Calculated properties

Au2CuPt3 [P-3m1], -1.5% strain applied along the [1-100] axis / LDA / calculated band gap: 0.00 eV
Co3Al2Si [P4/mmm] / HSE06 / calculated band gap: 0.00 eV
KLiSe [P4/nmm] / PBE0@PBE / calculated band gap: 4.32 eV
3R-WS2 [R3m], +2.4% biaxial strain in the (0001) plane, other dimensions held / r2SCANh / calculated band gap: 1.34 eV [expt.: unstrained WS2 (3R, R3m): optical gap = 2.07 eV]
ordered Sc0.75In0.25N [Pm-3m], at p = 3 GPa / OFR2 / calculated band gap: 0.54 eV
Cl4Cs2Mg [I4/mmm], keeping the Cs2CdCl4 lattice / HSE06 / calculated band gap: 5.87 eV
K2PtS2 [Cmc21] / evGW0@r2SCAN / calculated band gap: 2.96 eV
Sr2TiO3F2 [P4/nmm] / HISS / calculated band gap: 4.79 eV [expt.: band gap = 3.36 eV (powder, 295 K, diffuse reflectance)]